- AgBiP2Se6 (R-3): HSE06, corrected for spin-orbit coupling computed band gap 1.8 eV; vs lab value: band gap 1.6 eV (an indirect gap, at 20 K, by optical transmission, on a thin flake)
- BaY2CuO5 (Pnma): LDA computed band gap 0.6 eV
- Tl6SeI4 (P4/mnc): r2SCAN+D4 computed band gap 1.9 eV; vs lab value: band gap 1.86 eV
- Bi4O3(BO3)2 (P21/c): HSE06+D3 computed band gap 4.0 eV; vs lab value: band gap 3.02 eV